Sn4Cu9Ba in I4/mcm, No. 140, (001) surface plane
functional: DFT-r2SCAN
surface energy: 0.82 J/m²

Hg2CaTe3 in Cc, No. 9
functional: r²SCAN+rVV10
volume: 32.2 Å³ per atom

ReB26N27 in Cm, No. 8
functional: r²SCAN+rVV10
bulk modulus: 141 GPa

Na2SeO4 in Fddd, No. 70
functional: r²SCAN+rVV10
density: 3.32 g/cm³
cohesive energy: 3.86 eV/atom
experimental value: density 3.213 g/cm³ (orthorhombic)

WMn3O6 in R3, No. 146
functional: DFT-r2SCAN
net magnetic moment: 0.00 μB per atom

antifluorite Li2O
functional: r²SCAN+rVV10
theoretical band gap: 5.70 eV
experimental value: band gap 8.0 eV (single crystal)

Fe4MnSi3 in Cmcm, No. 63, (001) surface plane, slab: large
functional: learned potential, on a structure that it relaxed and DFT didn't
adsorption energy of COOH by a learned potential, on a structure that it relaxed and DFT didn't: -1.17 eV
adsorption energy of HCOO by a learned potential, on a structure that it relaxed and DFT didn't: -2.03 eV
adsorption energy of COOH less that of HCOO by a learned potential, on a structure that it relaxed and DFT didn't: 0.861 eV

Al2Si2O7 in C2/c, No. 15, point defect P(i)
functional: the study of a defect (r²SCAN, against HSE06's band edges)
defect's formation energy in mid-gap, under the growth that favours it: 4.79 eV
interstitial's formation energy in mid-gap, from its element: 4.79 eV

AlFe5Mn2 in P4/mmm, No. 123, (100) surface plane
functional: DFT-r2SCAN
surface energy: 2.27 J/m²

perovskite TaThN3
functional: DFT-HSE06
theoretical least direct gap: 0.88 eV

Rh7Y3Ge4 in C2/m, No. 12
functional: DFT-r2SCAN
net magnetic moment: 0.00 μB per atom

Fe3Ir4 in I4/mmm, dilute Sn solute
functional: DFT-r2SCAN
heat of solution of Sn: -0.18 eV
heat of solution of Sn at saturation: 0.29 eV
change of volume by one atom of Sn: 7.3 Å³

WSe2 in P6_3/mmc, No. 194, point defect Co(i)
functional: r²SCAN+rVV10, against HSE06's band edges
remark: relaxed again to a volume 9% larger than its try's
defect's donor level, below the conduction-band bottom: 0.73 eV
defect's acceptor level, above the valence-band top: 0.94 eV
defect's deepest level, from the nearer band edge: 0.73 eV

Bi2Pd3S2 in C2/m, No. 12
functional: r²SCAN+rVV10
elongation of the equilibrium shape: 1.19
flatness of the equilibrium shape: 1.37
share of the equilibrium shape on its main form of face: 30 %
mean surface energy of the equilibrium shape: 0.705 J/m²
formation energy of a 5 nm particle: -0.266 eV per atom
sphericity of the equilibrium shape: 0.91

In31IrSb32 in P-43m, No. 215
functional: r²SCAN+rVV10
formation energy: -0.17 eV per atom

Bi11Sc12O48P in C2, No. 5
functional: r²SCANh
formation energy: -2.17 eV per atom

CaCN2 in R-3m, No. 166
functional: r²SCAN+rVV10
density: 2.33 g/cm³
energy above competing phases: -451 meV/atom
cohesive energy: 5.94 eV/atom
experimental value: density 2.29 g/cm³ (trigonal, 293 K)

SrSiF6 in R-3m, No. 166
functional: an estimate of Ce³⁺'s light (r²SCAN+U ΔSCF and a learned potential's force constants)
estimated Stokes shift of Ce³⁺: 0.59 eV
estimated width of each of Ce³⁺'s two emission bands at 300 K: 298 meV

Al3Pa4 in P6/mmm, No. 191, compare: mixture
functional: DFT (LDA)
theoretical band gap in LDA: 0.00 eV

Ir2Bi2O7 pyrochlore
functional: DFT-PBEsol
formation energy: -1.08 eV per atom

Sn15Ca16SbO48 in P-1, No. 2
functional: r²SCANh
theoretical band gap: 0.00 eV

AuZr3S in Cmcm, No. 63, (131) surface plane
functional: r²SCAN+rVV10
surface energy: 1.69 J/m²

cubic NbBaO3, (100) surface plane
functional: PET-MAD, on structures that it relaxed and DFT didn't
remark: on the BaO side of (100), O next to Ba, H to O
energy of H2O's fragments side by side by a learned potential, which relaxed the structures: -1.24 eV

CoTiSi in P-62m, No. 189, (11-21) surface plane
functional: DFT-r2SCAN
adsorption energy of whole H2O in r2SCAN: -1.08 eV